Calculations on ZnGeO3 ilmenite with DFT-r2SCAN yield a formation energy from the elements of -1.8 eV per atom.
With DFT-r2SCAN, we obtain for CoRh3P2 (space group P-4m2, No. 115) a formation energy from the elements of -0.7 eV per atom.
Calculations on CsRu2P2 (space group I4/mmm, No. 139) with DFT-r2SCAN yield a formation energy from the elements of -0.7 eV per atom.
Calculations on GdMg3 (space group Fm-3m, No. 225) with DFT-r2SCAN yield a formation energy from the elements of -0.1 eV per atom.
With DFT-r2SCAN, we obtain for τ-boride Ni21Sn2B6 a formation energy from the elements of -0.3 eV per atom.
With r²SCAN+rVV10, we obtain for K2Ti2As2H (space group I4/mmm) a formation energy from the elements of -0.7 eV per atom.
Calculations on LuNi (space group Cmcm) with DFT-PBE yield a formation energy from the elements of -0.5 eV per atom. When LuNi (phase not stated) is measured, the formation enthalpy is -95 kJ/mol, or -0.49 eV/atom (298 K, high temperature calorimetry).
Calculations on LaIrGaSn2 (space group P4/nmm, No. 129) with BEEF-vdW yield a formation energy from the elements of -0.5 eV per atom.
With HSE06+D3, we obtain for BiCl3 (space group R-3, No. 148) a formation energy from the elements of -1.1 eV per atom. Experimentally, BiCl3 (phase not stated) has a formation enthalpy of -379 kJ/mol (298 K).
Calculations on ScHfF7 (space group Cmmm, No. 65) with DFT-r2SCAN yield a formation energy from the elements of -4.1 eV per atom.
With r²SCAN+rVV10, we obtain for NaBa2Pt (space group P3m1) a formation energy from the elements of -0.4 eV per atom.
With DFT-r2SCAN, we obtain for Ca4Cu3Si3 (space group P21/m, No. 11) a formation energy from the elements of -0.4 eV per atom.
With DFT-r2SCAN, we obtain for PrPt5 (space group P6/mmm, No. 191) a formation energy from the elements of -0.8 eV per atom.
Calculations on PtPbBi (space group F-43m) with r²SCAN+rVV10 yield a formation energy from the elements of -0.2 eV per atom.
With DFT-r2SCAN, we obtain for CsNa2BN2 (space group I4/mmm, No. 139) a formation energy from the elements of -0.6 eV per atom.
Calculations on hcp Ag with DFT-r2SCAN yield a formation energy from the elements of 0.0 eV per atom.
With r²SCAN+rVV10, we obtain for SrRhGa (space group P4/nmm, No. 129) a formation energy from the elements of -0.7 eV per atom.
With r²SCAN+rVV10, we obtain for cotunnite-type PbBr2 (space group Pnma) a formation energy from the elements of -1.1 eV per atom. In experiments on it, the formation enthalpy is -278 kJ/mol (298 K).
With r²SCAN+rVV10, we obtain for YbGa5 (space group I4/mmm, No. 139) a formation energy from the elements of -0.4 eV per atom.
Calculations on TaSeS (space group R3m) with r²SCAN+rVV10 yield a formation energy from the elements of -1.1 eV per atom.
With r²SCAN+rVV10, we obtain for YInS2 (space group R-3m, No. 166) a formation energy from the elements of -1.6 eV per atom.
With r²SCAN+rVV10, we obtain for LiB (space group R-3m, No. 166) a formation energy from the elements of -0.2 eV per atom.
With DFT-r2SCAN, we obtain for Re2Pd2Ag (space group P-3m1, No. 164) a formation energy from the elements of 0.0 eV per atom.
With DFT-PBEsol, we obtain for Ba2Ni3 (space group P-3m1, No. 164) a formation energy from the elements of -0.1 eV per atom.
With BEEF-vdW, we obtain for LaCu4Al (space group Cmmm, No. 65) a formation energy from the elements of -0.3 eV per atom.
Calculations on ZrNF (space group Pmmn, No. 59) with DFT-r2SCAN yield a formation energy from the elements of -2.8 eV per atom.
With r²SCAN+rVV10, we obtain for Cd2(PO4)(OH) (space group P21/m, No. 11) a formation energy from the elements of -1.8 eV per atom.
Calculations on LiAlSnSe4 (space group I-4, No. 82) with r²SCAN+rVV10 yield a formation energy from the elements of -0.9 eV per atom.
Calculations on B1 LaBi with DFT-PBE yield a formation energy from the elements of -1.1 eV per atom. In the lab, it shows a formation enthalpy of -53 kcal/mol (NaCl type).
Calculations on Zn (space group P-3m1, No. 164) with DFT-PBEsol yield a formation energy from the elements of 0.0 eV per atom.
With DFT-r2SCAN, we obtain for beta-MgMoO4 a formation energy from the elements of -2.5 eV per atom. Measurements on it find a formation enthalpy of -1400 kJ/mol, or -2.419 eV/atom (298 K, Kubaschewski's thermochemical tables).
With DFT-r2SCAN, we obtain for Mg4Ni8Ga3Sb2 (space group P-3m1, No. 164) (nonmagnetic calculation) a formation energy from the elements of -0.3 eV per atom.